Computed values

r2SCAN predicts that MgHF3·H2O (P1) has an energy of formation of -2.20 eV/atom.
r2SCAN+U+rVV10 predicts that (NO2)CoNF4 (P2/m) has an energy of formation of -1.19 eV/atom.
r2SCAN+rVV10 gives AgCrCsF6 (Imma) an energy of formation of -2.59 eV/atom.
r2SCAN gives N4P2Sr (Imm2) an energy of formation of -1.03 eV/atom.
PBE predicts that AlF4In (F-43m) has an energy of formation of -2.84 eV/atom.
r2SCAN+U predicts that wurtzite CoO has an energy of formation of -1.23 eV/atom. Measurements on CoO (Fm-3m) find a formation enthalpy of -237.9 kJ/mol, or -1.233 eV/atom.
PBE gives Y4AsP2 (P4/mmm) an energy of formation of -1.33 eV/atom.
optB86b-vdW gives double perovskite AgBr6Cs2In (Fm-3m) an energy of formation of -1.20 eV/atom.
r2SCAN+D4 gives GeH4 (I4/mmm) an energy of formation of 0.37 eV/atom.
r2SCAN predicts that Ga2Nb3Ti4 (I4/mmm) has an energy of formation of -0.27 eV/atom.
r2SCAN gives B3O6Sc (C2) an energy of formation of -2.88 eV/atom.
r2SCAN+U predicts that LaMn2O6Y (Pmc21) has an energy of formation of -3.01 eV/atom.
r2SCAN predicts that Li2CoS2 (F-43m) has an energy of formation of -1.06 eV/atom.
r2SCAN+rVV10 gives Br6CaCs2Sr (Fm-3m) an energy of formation of -2.26 eV/atom.
r2SCAN predicts that CsI3Ti (P63/mmc) has an energy of formation of -1.31 eV/atom.
r2SCAN+U predicts that O'3-NaNiO2 has an energy of formation of -1.36 eV/atom.
r2SCAN predicts that O4ScTa (Pnc2) has an energy of formation of -3.46 eV/atom.
r2SCAN+rVV10 predicts that Au2BaS4Si (I222) has an energy of formation of -0.98 eV/atom.
r2SCAN gives KTe2Tl (I4/mcm) an energy of formation of -0.67 eV/atom.
r2SCAN+D4 predicts that BiCdO2Cl (P21/m) has an energy of formation of -1.43 eV/atom.
r2SCAN+rVV10 gives CsO3P (Pbcm) an energy of formation of -2.47 eV/atom. Measurements on CsO3P (P21/c) find a formation enthalpy of -1241 kJ/mol, or -2.573 eV/atom (298.15 K, National Bureau of Standards evaluation).
r2SCAN predicts that C2Ti2V (C2/m) has an energy of formation of -0.81 eV/atom.
r2SCAN+rVV10 gives C7FeI2 (P2) an energy of formation of -0.06 eV/atom.
r2SCAN+U gives B2FeO4 (C2221) an energy of formation of -2.30 eV/atom.